DFT results

When normal spinel Mg2SnO4 is calculated with DFT (PBEsol), the bulk modulus is 152 GPa.
We ran DFT (PBE) on N at the O position (NO) (site 1 of 2) in Na2TaNbO6 (R3) (1/18 substitution) and found that its substitution energy is 5.16 eV.
We ran DFT (PBE) on the (111) surface of In (Im-3m) (6.6 Å film) and found that its mean distance to the nearest neighbour is 3.209 Å, its distance between the film's outermost nuclei is 4.935 Å and its shortest distance between two atoms is 3.201 Å.
We ran PBE+D3 on ZnCd3TeSe2S (Cm) (remark: doubtful: it includes the strain energy of another functional's geometry) and found that its energy of formation is -0.59 eV per atom.
We ran SevenNet-0 (machine-learned potential) on the layered hexagonal ScN (11-20) surface (5.5 Å thick) and found that its surface energy is 1.25 J/m².
We ran rev-vdW-DF2 on a 2D sheet of ZrPtP2F2 (Pm) (2-layer) and found that its cleavage energy is 0.29 J/m².
We ran PET-MAD-S 1.6+D3(BJ) (machine-learned potential) on a sheet of Sb2Se3 (Pnma) (2 layers) and found that its cleavage energy is 0.44 J/m².
We ran optB88-vdW on Al at the Ge position (AlGe) in CaHgGeSe3 (P-6) (1/6 substitution) (remark: doubtful: it includes the strain energy of another functional's geometry) and found that its substitution energy is -1.77 eV.
When the NiFe (11-20) surface (P-6m2) (8.6 Å thick) is calculated with DFT (PBEsol), the net moment is 1.69 μB per atom.
When neutral antisite P on the Ga sublattice (PGa) (next to 3 As and 1 P) in Ga8PAs6Sb (Pmm2) (32 atoms per supercell) is calculated with WC, the calculated gap between filled and empty levels is 0.017 eV.
We ran revPBE+D3(BJ) on 2H-SnS2 and found that its calculated smallest direct gap is 1.224 eV. When it is measured, the smallest direct gap is 2.88 eV (optical measurement).
We ran DFT (PBE) on the (0001) surface of Ag3As (P63/mmc) (9.6 Å film) and found that its density of states within about 0.2 eV of the Fermi level is 0.477 states/eV per atom.